DFT results

According to r2SCAN meta-GGA, cubic perovskite SrCrO3 (space group Pm-3m) has a site magnetic moment (max.) of 1.59 Bohr magnetons, a μ_0M_s of 0.00 T, a magnitude of the spin polarization at the Fermi level of 0.0 % and a lowest energy among non-FM spin configurations, referenced to FM of -79 meV per magnetic atom. When SrCrO3 (tetragonal perovskite, P4/mmm) is measured, the ordered moment is 0.8 μB (for Cr, minority tetragonal phase).
According to r²SCAN+rVV10, TaSn2CrO6 (space group R3) has a site magnetic moment (max.) of 2.37 Bohr magnetons, a μ_0M_s of 0.00 T and a lowest energy among non-FM spin configurations, referenced to FM of -2 meV per magnetic atom.
At the r²SCAN+rVV10 level, orthorhombic NiMnGe shows a site magnetic moment (max.) of 3.47 Bohr magnetons, a μ_0M_s of 0.98 T, a magnitude of the spin polarization at the Fermi level of 14 % and a lowest energy among non-FM spin configurations, referenced to FM of 17 meV per magnetic atom.
At the GGA-PBE level, NaMn2F6 (space group P42/mnm) shows a site magnetic moment (max.) of 3.74 Bohr magnetons, a μ_0M_s of 0.89 T, a magnitude of the spin polarization at the Fermi level of 100 % and a lowest energy among non-FM spin configurations, referenced to FM of 3 meV per magnetic atom.
According to r2SCAN meta-GGA, Ti2NbRh3As3 (space group Imm2) has a site magnetic moment (max.) of 0.29 Bohr magnetons, a μ_0M_s of 0.07 T, a magnitude of the spin polarization at the Fermi level of 85 % and a lowest energy among non-FM spin configurations, referenced to FM of 7.1 meV per magnetic atom.
At the r²SCAN+rVV10 level, CuAgRb2F6 (space group P4/mbm) shows a site magnetic moment (max.) of 0.71 Bohr magnetons, a μ_0M_s of 0.00 T, a magnitude of the spin polarization at the Fermi level of 0.0 % and a lowest energy among non-FM spin configurations, referenced to FM of -18 meV per magnetic atom.
At the r²SCAN+rVV10 level, Mn2BaSb2 (space group I4/mmm) shows a site magnetic moment (max.) of 4.12 Bohr magnetons, a μ_0M_s of 0.00 T and a lowest energy among non-FM spin configurations, referenced to FM of -312 meV per magnetic atom. Experimentally, it has an ordered moment of 3.83 μB (tetragonal ThCr2Si2-type, single crystal, for Mn, 6 K, single-crystal neutron diffraction).
At the r2SCAN meta-GGA level, Zr5Mg3 (space group I4/mmm) shows a site magnetic moment (max.) of 0.25 Bohr magnetons, a μ_0M_s of 0.00 T, a magnitude of the spin polarization at the Fermi level of 0.0 % and a lowest energy among non-FM spin configurations, referenced to FM of -0.4 meV per magnetic atom.
At the r²SCAN+U level, K2FeO4 (space group Fd-3m) shows a site magnetic moment (max.) of 1.41 Bohr magnetons, a μ_0M_s of 0.00 T and a lowest energy among non-FM spin configurations, referenced to FM of -11 meV per magnetic atom.
At the r²SCAN+rVV10 level, RuBr3 (space group R-3) shows a site magnetic moment (max.) of 0.71 Bohr magnetons and a μ_0M_s of 0.00 T. When it is measured, the ordered moment is 0.74 μB (BiI3-type honeycomb, for Ru, 3 K, neutron powder diffraction).
At the r2SCAN meta-GGA level, RuCrSr2O6 (space group P4/mmm) shows a site magnetic moment (max.) of 2.11 Bohr magnetons and a lowest energy among non-FM spin configurations, referenced to FM of -255 meV per magnetic atom.
At the r2SCAN meta-GGA level, RhLi2F6 (space group P42/mnm) (remark: the magnetic order is undecided) shows a site magnetic moment (max.) of 0.58 Bohr magnetons, a μ_0M_s of 0.12 T and a lowest energy among non-FM spin configurations, referenced to FM of 0.0 meV per magnetic atom.